Simulation summary

With PET-OMat-S (machine-learned potential), we obtain for the (11-20) surface of CV2 (space group P-3m1) (4.3 Å film) a specific surface energy of 3.26 J/m^2.

With r2SCAN+rVV10, we obtain for Cs2K2Ag2SbBi (space group Pm) (remark: doubtful: it includes the strain energy of another functional's geometry) an energy relative to the composition-weighted average of K4Ag2SbBi and Cs4Ag2SbBi in their Amm2 forms of 23.09 meV per atom.

Calculations on C substituting for P (site 2 of 4) in GaAl3P4 (space group Cc) (6.25% C) with r2SCAN yield a lattice parameter a of 13.23 Å, a lattice parameter b of 7.644 Å, a unit cell dimension c of 6.647 Å, a mean distance between the dopant and its 4 nearest neighbours of 2.033 Å and a relative change in volume per atom of -2.994 %.

With PBEsol, we obtain for the (11-20) surface plane of bismuth arsenide (BiAs) (space group R3m) (8.4 Å film) an IP of 4.47 eV.

Calculations on neutral selenium on the sulfur site (Se(S)) in a sheet of HfSSe (36-atom cell) with HSE06 yield a calculated maximum bandgap in the neighbourhood of the Fermi energy of 1.385 eV and a calculated HOMO-LUMO energy gap ΔE_HL of 1.385 eV.

Calculations on the (010) surface plane of silica (SiO2) (space group Pna2_1) (14.1 Å film) with HSE06@PBE yield an IP of 9.40 eV. In experiments on SiO2 (amorphous), the ionisation energy is 9.4 eV.

Calculations on antimony incorporated on the cadmium sublattice (Sb(Cd)) in cadmium chloride (CdCl2) (space group R-3m) (14.3% Sb) with PBE+D3(BJ) yield a calculated maximum bandgap in the neighbourhood of the Fermi energy of 2.936 eV and a calculated HOMO-LUMO energy gap ΔE_HL of 0.225 eV. In the lab, undoped CdCl2 (R-3m) shows a band gap of 6.4 eV (single crystal, near-normal-incidence reflectance).

With PBEsol, we obtain for the (001) surface plane of cotunnite strontium fluoride (7.4 Å film) an IP of 7.54 eV. As measured, SrF2 (Fm-3m) has an ionisation energy of 10.96 eV (printed as work function, counted from valence band top).

Calculations on the (11-20) surface plane of InAl2NP2 (space group P3m1) (7.5 Å film) with PBEsol+D3(BJ) yield a calculated minimum direct energy gap of 1.133 eV.

With HSEsol, we obtain for Sb substituting for Si (site 2 of 4) in Si6CGe5 (space group Pmm2) (1 in 12) (remark: doubtful) a net spin magnetic moment per cell of 0.000 Bohr magnetons and a maximum local spin moment of 0.000 Bohr magnetons.

Calculations on a neutral Ti vacancy (site 3 of 3) in Ti2GeSi3 (space group C222) (24-atom cell, from the pure elements) with PBEsol yield a ΔE_f of 4.00 eV.

With PBEsol, we obtain for Al5PAs4 (space group Imm2) an E_f of -0.46 eV/atom.

With PBEsol, we obtain for Nb2CO (space group P-62m) a density of electronic states g(E) within roughly 0.4 eV on either side of the Fermi level of 0.228 states/eV per atom.

Calculations on a (0001)-cut slab of lead (Pb) (about 15 Å thick, with Sb for the outermost Pb) with PBEsol yield a calculated bandgap of 0.00 eV.

Calculations on neutral selenium on the molybdenum site (Se(Mo)) in TaMoSe4 (space group P-6m2) (24-atom cell) with PBE+D3(BJ) yield an average outward displacement of the defect's nearest neighbors of 0.115 Å and a max. displacement of host atoms of 0.180 Å.

Calculations on an atomically thin sheet of rhombohedral graphite (carbon) (space group R-3m) (2 layers) with PET-OMAD-S (machine-learned potential) (remark: doubtful: it includes the strain energy of another functional's geometry) yield an energy of cleavage of -0.04 J/m^2.

Calculations on Mo substituting for W in tetragonal WSi2 (space group I4/mmm) (under -1.2% of biaxial strain in the (001) plane, 1 in 9) with PBEsol yield a density of electronic states g(E) within roughly 0.4 eV on either side of the Fermi level of 0.133 states/eV per atom.

Calculations on the (11-20) surface plane of CoNiCu (space group P3m1) (4.9 Å film) with PBEsol yield a magnetization M of 0.83 μB per atom.

Calculations on Ga substituting for Si (site 3 of 6) in SiGe (space group Pm) (1 in 12) with GFN1-xTB (tight binding) yield a calculated HOMO-LUMO energy gap ΔE_HL of 0.000 eV.

Calculations on MnCoS2 (space group R-3m) with LDA yield a magnetization M of 1.12 μB per atom.

With HSE06, we obtain for Ge3STe2 (space group Cm) a calculated minimum direct energy gap of 0.720 eV.

Calculations on the (010) surface plane of MnP-type platinum silicide (5.4 Å film) with PBE (remark: doubtful: it includes the strain energy of another functional's geometry) yield a specific surface energy of 1.48 J/m^2.

With LDA, we obtain for the (010) surface plane of Na3In2CoO6 (space group C2/m) (9.4 Å film) an electron affinity (EA) of 3.58 eV.

Calculations on tellurium incorporated on the bromine sublattice (Te(Br)) (site 4 of 12) in NaLiNb2Br12 (space group Pc) (1 in 24) with PBE+D3(BJ) yield a calculated HOMO-LUMO energy gap ΔE_HL of 0.000 eV.